First-principles data

With HSE06, we obtain for LiSc2AuO2Te2 (P-4m2) a computed band gap of 0.54 eV.

Calculations on Cu₂NiAl₃ (P4/mmm) with optB88-vdW yield a computed band gap of 0.00 eV.

With PBEsol, we obtain for K₅AuP₂ (R3̄m) a computed band gap of 1.08 eV.

With vdW-DF-cx, we obtain for Rh₄As₄Se₃S (Cm) a computed band gap of 0.00 eV.

Calculations on ScAlN2 (I41/amd) (-4.5% biaxial strain in the (110) plane) with r²SCAN yield a computed band gap of 0.94 eV.

With HSE06, we obtain for Ba₂V₃O₉ (P2₁) a computed band gap of 2.89 eV.

Calculations on HfO2 (Pca21) with r²SCANh yield a computed band gap of 5.78 eV. In experiments on HfO2 (phase not stated), the band gap is 5.8 eV (approximate value).

With TASK, we obtain for ZnCd2S3 (Cmc21) a computed band gap of 3.00 eV.

Calculations on Cd₈S₃SeTe₄ (P3m1) with LDA yield a computed band gap of 0.00 eV.

With HSE03, we obtain for TiRu₂Ni (P4/mmm) a computed band gap of 0.00 eV.

With HSE06, we obtain for Sn₂Pb₃Se₂Te₃ (R3m) a computed band gap of 0.62 eV.

With HSE06, we obtain for ordered Mg₀.₂₅Zn₀.₇₅S (P4̄m2) (using the MgCd₃S₄ cell parameters) a computed band gap of 2.70 eV. When Mg0.25Zn0.75S (alloy, P63mc) is measured, the band gap is 3.95 eV (film, 300 K, optical transmission).